Calculated properties

Compound; System; experiment; Method; Atomic volume [A^3/atom]
cubic perovskite KNbO3; (001) in-plane biaxial strain of -1%; unstrained KNbO3 (P4mm): volume 12.98 Å³/atom (diffraction); MACE-MPA-0 (machine-learned potential); 13